First-principles data

SCAN+rVV10 predicts that the (10-11) face of Ta-Nb compound Ta6Nb (space group R-3, no. 148) (8.2 Å film) (remark: doubtful: it includes the strain energy of another functional's geometry) has a surface energy γ of 2.9 J/m2. GGA-PBEsol gives a rock-salt barium polonide(110) slab (12.5 Å film) an ionization potential of 3.7 eV. r²SCAN gives the (100) face of Ta-Ni-Al compound TaNi2Al5 (space group I4/mmm, no. 139) (5.9 Å film) an average nearest-neighbour interatomic distance of 2.464 Å, a height difference between the highest and lowest nuclei in the film of 4.185 Å and a shortest interatomic distance of 2.316 Å. DFT-LDA gives MnFeAs (manganese iron arsenide) (space group F-43m, no. 216) (remark: doubtful: it includes the strain energy of another functional's geometry) an enthalpy of formation of -0.2 eV/atom. HSE gives K2CuVS4 (space group Fddd) a calculated widest gap in the density of states around EF of 2.356 eV and a calculated E_LUMO − E_HOMO of 2.356 eV. Measurements on FeCaOSe (Pnma) find a = 5.918, b = 3.88, c = 13.193 Å (orthorhombic layered, corner-shared FeSe2O2 tetrahedra, single crystal, 300 K, Pnma setting, single-crystal XRD, on the paper's own axes). r²SCAN predicts that FeCaOSe (space group Pnma, no. 62) has a cell parameter a of 5.897 Å, a b-axis lattice constant of 3.910 Å and a lattice parameter c of 13.04 Å. r²SCAN gives the (001) face of NpSi (neptunium silicide) (space group Cmcm, no. 63) (17.0 Å film) a work function Φ of 4.1 eV. r²SCAN predicts that the neutral He_i defect in Ag5Pb2O6 (silver lead oxide) (space group P-31m, no. 162) (39-atom cell, from the pure elements) has a formation energy of 0.8 eV. vdW-DF2 gives PbHg3Se4 (space group Pmn21) a calculated band gap of 1.0 eV. TM gives a neutral Pd interstitial in Sr3Pd4Sb4 (space group Immm) (33-atom cell) a DOS within ~0.4 eV of EF of 0.446 states/eV per atom. r²SCAN gives the (110) face of Mg-Sc-Hf compound Mg3Sc4Hf (space group P4/mmm, no. 123) (11.4 Å film) a work function Φ of 3.4 eV. r2SCAN+rVV10 gives KB2PO6 (space group P-1, no. 2) a calculated band gap of 5.6 eV.